compound	symmetry	system	experimental value	functional	remark	maximum spin magnetic moment on a single atom [Bohr magnetons]
MgMnMo2N4	P-3m1	-	-	HSE06	-	4.149
β-trilithium phosphate	-	Mn-on-Li substitution (Mn_Li) (site 1 of 2), doped with 16.7% manganese	-	LDA+U	doubtful: the cells may differ in a second way, such as a distortion that only some of them made, so their differences needn't come from the stated change	4.069
TiAu2	I4/mmm	(110) surface, 4.8 Å film	-	LDA	-	0.000
copper nickel iodide CuNi2I6	No. 12	free-standing 2D crystal, 2 monolayers	-	HSEsol	not the ground state	1.461
barium manganese antimonide BaMn2Sb2	No. 139	-	ordered moment = 3.83 μB (tetragonal ThCr2Si2-type, single crystal, for Mn, 6 K, single-crystal neutron diffraction)	PBEsol	-	3.509
L12 Co3Ti(111)	-	film 8.2 angstroms in thickness	-	PBEsol	-	1.349
spinel Rh2MnO4	-	-	-	r2SCAN	not the ground state	3.967
strontium titanium manganese oxide Sr2TiMnO6	No. 123	-	-	PBEsol	-	2.577
coesite (silicon dioxide)	No. 15	N-on-O substitution (N_O) (site 3 of 5), site fraction 1/16	-	r2SCAN	doubtful	0.601
VCr2AlO6	R3	-	-	PBE+U	not the ground state	2.989
H2FeSO5	No. 15	-	-	PBE	-	3.773
Ge2SiN4	No. 6	neutral vacancy on the N sublattice (V_N) (site 8 of 8), 42-atom host supercell	-	r2SCAN	-	0.067
magnesium nickel oxide MgNiO2	No. 123	-	-	PBEsol	doubtful	0.279
manganese aluminum(110)	No. 123	film 3.9 angstroms in thickness	-	LDA	-	3.132
LaP3O9	C2221	N substituting for O (site 4 of 5), 1 in 18	-	r²SCAN+D4	doubtful: differences from other cells or methods may come from unequal k-meshes, smearings or other settings	0.577
cobalt ferrite	No. 227	-	-	PBE+U	-	4.149